{"formula": "H6O2ICl", "sg": "R3m", "case": "-2% isotropic strain within the (0001) plane", "xc": "PET-MAD-S 1.6+D3(BJ) (machine-learned potential)", "average volume per atom [Å³/atom]": 14}
{"formula": "NiAgTe2", "sg": "R-3m", "xc": "DFT-PBEsol", "average volume per atom [Å³/atom]": 21}
{"formula": "In5P4Sb", "sg": "I-4", "xc": "DFT-PBEsol", "average volume per atom [Å³/atom]": 27}
{"formula": "HfGe3Zr4N2", "sg": "Fmmm", "xc": "r²SCAN+SOC", "average volume per atom [Å³/atom]": 18}
{"formula": "GaCuC4PN3", "sg": "R3m", "xc": "DFT-PBEsol", "average volume per atom [Å³/atom]": 21}
{"formula": "ZnN2F2", "sg": "C2/m", "case": "2 GPa", "xc": "r²SCAN+D3(BJ)", "average volume per atom [Å³/atom]": 13}
{"formula": "Ga2Ca5BaO2", "sg": "I4/mmm", "xc": "DFT-PBEsol", "average volume per atom [Å³/atom]": 23}
{"formula": "SrO2", "sg": "Immm", "xc": "DFT-r2SCAN", "average volume per atom [Å³/atom]": 15, "measured": "SrO2 (I4/mmm): volume = 13.76 Å³/atom (diffraction)"}
{"formula": "ScLaO3", "sg": "R3c", "xc": "SOGGA", "average volume per atom [Å³/atom]": 13, "measured": "ScLaO3 (Pnma): volume = 13.31 Å³/atom (diffraction)"}
{"formula": "AsNO", "sg": "I212121", "xc": "BEEF-vdW", "average volume per atom [Å³/atom]": 16}
{"formula": "PtRuZrSc", "sg": "F-43m", "case": "+2% isotropic strain within the (001) plane", "xc": "MS2", "average volume per atom [Å³/atom]": 17}
{"formula": "W2SO5", "sg": "P4mm", "case": "+0.5% isotropic strain within the (110) plane", "xc": "r²SCAN+rVV10", "remark": "doubtful: it relaxed to a cell whose proportions differ from the given one's by over 8%", "average volume per atom [Å³/atom]": 18}